Simulation summary

Q: What does DFT (PBE) give for manganese boride (MnB) (#221)?
A: The E$_{f}$ is -0.02 eV per atom.
When MnB (Pnma) is measured, the formation enthalpy is -75.3 kJ/mol, or -0.39 eV/atom (298 K).

Q: What does r²SCAN+U give for lithium scandium titanium oxide (LiScTiO$_{4}$) (#74)?
A: The average volume per atom is 11.3 Å^3/atom.

Q: What does r²SCAN+rVV10 give for sodium selenide (Na$_{2}$Se$_{2}$) (#194)?
A: The average volume per atom is 24.6 Å^3/atom.

Task: estimate the DFT (r2SCAN) result for platinum boride (Pt$_{8}$B) (#225).
Answer: volumetric mass density 19.80 g/cm³, E$_{compound}$ − E$_{competing}$ phases 54 meV per atom, cohesive energy per atom 5.78 eV per atom and total density of states (TDOS) at E$_{F}$ 1.07 per eV per atom

Task: estimate the DD-r²SCANH with spin-orbit coupling result for RbAsO$_{2}$ (#72).
Answer: DD-r2SCANH minimum direct gap minus fundamental gap 0.00 eV

Q: What does DFT (PBE) give for lanthanum scandium tantalum nitride (La$_{2}$Sc$_{3}$Ta$_{4}$N$_{11}$) (#12)?
A: The computed bandgap is 0.00 eV.

Q: What does DFT (r2SCAN) give for strontium indium sulfide (SrIn$_{2}$S$_{4}$) (#70)?
A: The magnetic moment per atom is 0.00 Bohr magnetons per atom.

Task: estimate the DFT (r2SCAN) result for Y$_{3}$Au$_{7}$In$_{2}$ intermetallic (#164).
Answer: bulk modulus B 104 GPa

Task: estimate the DFT (PBE) result for NdOs4B4 (P42/n).
Answer: average volume per atom 12.9 Å^3/atom
Measurements on NdOs4B4 (P42/n) find a volume of 12.71 Å³/atom (diffraction).

Task: estimate the DFT (PBEsol) result for lanthanum copper tin sulfide (LaCuSnS$_{3}$) (#63).
Answer: magnetic moment per atom 0.00 Bohr magnetons per atom

Q: What does r²SCAN+rVV10 give for cesium silver lanthanum chloride (CsAgLaCl$_{5}$) (#46)?
A: The magnetic moment per atom is 0.00 Bohr magnetons per atom.

Q: What does hybrid DFT (HSE06) give for mercury indium sulfide (HgIn$_{2}$S$_{4}$) (#112)?
A: The computed minimum direct energy gap is 2.08 eV.
In experiments on HgIn2S4 (Fd-3m), the smallest direct gap is 1.75 eV (optical reflection).

Q: What does DFT (PBE) give for uranium iridium germanide (UIrGe$_{3}$) (#107)?
A: The E$_{f}$ is -0.29 eV per atom.

Task: estimate the DFT (PBE) result for Sr$_{2}$CoAl$_{6}$ intermetallic (#225).
Answer: magnetic moment per atom 0.00 Bohr magnetons per atom

Task: estimate the r²SCAN+rVV10 result for LiGeI$_{3}$ (#156).
Answer: magnetic moment per atom 0.00 Bohr magnetons per atom

Task: estimate the the RPA on formation and cohesion (on PBEsol's orbitals) result for strontium magnesium nitride (SrMg$_{2}$N$_{2}$) (#164).
Answer: random-phase-approximation (RPA) formation energy -0.84 eV per atom and cohesive energy in the random-phase approximation 3.61 eV per atom

Task: estimate the r²SCAN+U+rVV10 result for Cs2NiCl5 (P4/mmm).
Answer: average volume per atom 31.1 Å^3/atom

Q: What does r²SCANh give for vanadium rhenium chloride (VReCl$_{6}$) (#162)?
A: The E$_{f}$ is -1.32 eV per atom.

Q: What does hybrid DFT (HSE06) give for Cs2ThCl6 (P-3m1)?
A: The computed minimum direct energy gap is 6.41 eV.

Q: What does DFT (PBE) give for LiCa$_{2}$C$_{3}$H (#127)?
A: The volumetric mass density is 2.36 g/cm³, the E$_{compound}$ − E$_{competing}$ phases is -119 meV per atom and the cohesive energy per atom is 4.73 eV per atom.

Q: What does DFT (r2SCAN) give for YZnSi (I-4m2) (no spin)?
A: The average volume per atom is 19.6 Å^3/atom.

Q: What does r²SCAN+U give for K3NiSiO5 (P1)?
A: The E$_{f}$ is -2.03 eV per atom.

Q: What does DFT (PBE) give for Gd$_{2}$Si$_{2}$O$_{7}$ (#12)?
A: The volumetric mass density is 5.29 g/cm³, the E$_{compound}$ − E$_{competing}$ phases is -10 meV per atom and the cohesive energy per atom is 6.66 eV per atom.
Experimentally, Gd2Si2O7 (phase not stated) has a density of 5.34 g/cm³.

Task: estimate the hybrid DFT (HSE06) result for PbThO3 (P4/nmm).
Answer: computed minimum direct energy gap 3.43 eV, volumetric mass density 9.18 g/cm³ and E$_{compound}$ − E$_{competing}$ phases 21 meV per atom